monoclinic ordered PdGe0.25Si0.75 [Pm] by PBE -> atomic volume 15.4 Å3/atom
monoclinic H2KO3PS [Cm] by LDA -> formation energy per atom -1.76 eV per atom
ice VIII (H2O) [I41/amd] by CHGNet 0.3.0+D3(BJ) (machine-learned potential) -> atomic volume 6.3 Å3/atom; vs expt.: volume = 6.20 Å³/atom (diffraction)
AlP [R-3m] by PBE (remark: without LO-TO splitting) -> maximum zone-center phonon frequency (no LO-TO splitting) 452 cm^-1
orthorhombic AlKSTe [Pmm2], at 1.5 GPa by PBE -> D(E) averaged from about 0.2 eV below to about 0.2 eV above EF 0.034 states/eV per atom
Sr2PbSnF8 [P4mm], on the lattice of Ba2PbSnF8 by PBE+D3 -> calculated bandgap 3.62 eV
rhombohedral Br2P2Y2Zn [R3m] by HSE06@PBE -> calculated smallest direct gap 0.945 eV
tetragonal AuLaSb2 [P4/nmm] by MACE-MPA-0 (machine-learned potential) -> formation energy per atom -0.78 eV per atom
monoclinic PSe3Si [P21/c] by PET-OMAD-S (machine-learned potential) (remark: without LO-TO splitting) -> maximum zone-center phonon frequency (no LO-TO splitting) 463 cm^-1
Ta3TiVC5 [I4mm], +1.5% uniaxial strain along [001] by PBE -> atomic volume 10.8 Å3/atom
tetragonal Eu3O5Ti [I4/mcm] by PBE+U -> formation energy per atom -3.29 eV per atom
MgZn3O4 [Cm], +5.4% shear strain between [010] and [100] by PET-MAD-S 1.6 (machine-learned potential) -> strain energy Es 4.436 meV per atom, shear stress component 2.244 GPa